Computed values

| Crystal | Symmetry | System | Theory | Remark | Result | expt. |
|---|---|---|---|---|---|---|
| cubic RaCaScNbO6 | F-43m | - | HSE06+BSE | - | binding energy of the lowest direct exciton 0.678 eV; refractive index at 589 nm with excitons 2.237 | - |
| zinc-blende AlN | - | at a pressure of 6 GPa | HSE06 | - | lattice constant a 4.326 Å; density 3.364 g/cm³; mean distance to the nearest neighbour 1.873 Å; shortest distance from Al to its first shell of neighbours 1.873 Å; longest distance from Al to its first shell of neighbours 1.873 Å; change in volume -2.634 % | AlN (P63mc) at ambient pressure: density = 3.28 g/cm³ (substrate ceramic); AlN (zincblende, F-43m) at ambient pressure: a = 4.37 Å |
| tetragonal SnPtO4 | I4_1md | - | MACE-MPA-0 (machine-learned potential) | - | lowest optical phonon at the zone centre (negative if imaginary) 60.58 cm⁻¹ | - |
| triclinic C4H8N2O2Se | P-1 | uniaxial ε_[010] = +3%, ε⊥ = 0 | HSE06+D3 | - | calculated smallest direct gap 3.575 eV; hole mass (harmonic mean over directions) 4.705 m_e; uniaxial stress, positive in tension 0.370 GPa | - |
| tetragonal Ge3SnSe2Te2 | P4mm | ε_[110] = +1.6%, uniaxial | r2SCAN | - | volume 27 Å³ per atom | - |
| tetragonal V2PdCu | P4/mmm | - | r2SCAN+SOC | - | volume 13 Å³ per atom | - |
| hexagonal Nb3HfSi2Sn2 | P-6m2 | - | PET-OMat-S (machine-learned potential) | - | lowest optical phonon at the zone centre (negative if imaginary) 46.29 cm⁻¹ | - |
| Fr2AgF6 | Fm-3m | - | PET-MAD-S 1.6 (machine-learned potential) | - | volume 21 Å³ per atom | - |
| monoclinic Ni3In2Te2 | C2/m | under biaxial strain of +0.5% in the (100) plane | vdW-DF-C09 | - | density of states within about 0.2 eV of the Fermi level 0.504 states/eV per atom; energy relative to the unstrained cell 0.458 meV/atom; mean in-plane stress, positive in tension 0.615 GPa | - |
| orthorhombic MgVO3 | Cmcm | under biaxial strain of -2% in the (010) plane | r2SCAN | - | net moment 0.2 μB per atom | - |
| orthorhombic WTaRe2Te8 | Imm2 | - | r2SCAN+rVV10 | - | volume 26 Å³ per atom | - |
| MnCo3Ga4 | P4/mmm | - | PBEsol | - | density of states within about 0.2 eV of the Fermi level 0.427 states/eV per atom; spin polarisation near the Fermi level 1.23 %; shear modulus (Hill average) 79.45 GPa; Young's modulus (Hill average) 207.5 GPa; elastic constant C11 284.5 GPa; elastic constant C12 115.0 GPa | - |
| scheelite-type YVO4 | I41/a | -1.2% biaxial strain in the (100) plane | PET-OMat-S (machine-learned potential) | - | volume 12 Å³ per atom | unstrained YVO4 (I41/amd): volume = 13.28 Å³/atom (diffraction) |
| monoclinic MoSnSSe3 | Cm | - | optPBE-vdW | - | density of states within about 0.2 eV of the Fermi level 0.386 states/eV per atom | - |
| C7H5IO2 | P21 | at 1.5 GPa | HSE06+D3(BJ) | doubtful | hole mass (harmonic mean over directions) 1.435 m_e | - |
| tetragonal WCu3 | P4/mmm | - | PBEsol+SOC | - | density of states within about 0.2 eV of the Fermi level 0.556 states/eV per atom | - |
| orthorhombic HgZn3Se2Te2 | Pmm2 | - | PBEsol | - | energy of formation -0.4 eV per atom | - |
| tetragonal BaAgPS4 | I-4 | - | SevenNet-0 (machine-learned potential) | - | energy of formation -0.8 eV per atom | - |
| OsAl2B2 | P4/mbm | on the lattice of FeAl2B2 | SevenNet-0 (machine-learned potential) | - | bulk modulus 307 GPa | - |
| Sc4InGaC2 | R-3m | - | PET-MAD-S 1.6 (machine-learned potential) | - | elastic constant C44 31.79 GPa; Poisson's ratio (Hill average) 0.283; longitudinal speed of sound in a polycrystal 5.338 km/s; transverse speed of sound in a polycrystal 2.936 km/s; elastic Debye temperature 373.4 K | - |
| Hf2Ir2Co2InGa | P-4m2 | -2% biaxial strain in the (001) plane | PBEsol | - | volume 15 Å³ per atom | - |
| cubic FeIrCuZn | F-43m | - | PET-OMat-S (machine-learned potential) | - | energy of formation 0.0 eV per atom | - |
| UNi2Ge2 | I4/mmm | - | HSE06 | - | density of states within about 0.4 eV of the Fermi level 0.399 states/eV per atom; largest spin moment on one atom 2.094 μB | - |
| cubic AgTaO3 | Pm-3m | in the unit cell of KTaO3 | PET-OMat-S (machine-learned potential) | - | bulk modulus 186 GPa | - |
| D022 NbAl3 | - | - | r2SCAN | - | density of states within about 0.2 eV of the Fermi level 0.139 states/eV per atom | - |
| CrPt2Al4 | R-3m | - | HSE06 | - | volume 15 Å³ per atom | - |
| cubic Hf3AuN | Pm-3m | under biaxial strain of +2% in the (110) plane | rVV10 | - | volume 18 Å³ per atom | - |
| cubic SrCaZrVO6 | F-43m | - | LDA | doubtful: it includes the strain energy of another functional's geometry | energy of formation -3.4 eV per atom | - |
| trigonal Mg2Al2Se5 | P-3m1 | - | PBE0 | - | calculated band gap 2.9 eV | - |
| orthorhombic PdPbS | Pca2_1 | - | r2SCAN | - | bulk modulus 92 GPa | - |
| tetragonal PbHgSe2 | I-42d | - | PBEsol | without LO-TO splitting | top optical phonon 161 cm⁻¹ | - |
| monoclinic Ca2Ge3O8 | C2/m | - | TM | doubtful: it includes the strain energy of another functional's geometry | energy of formation -2.3 eV per atom | - |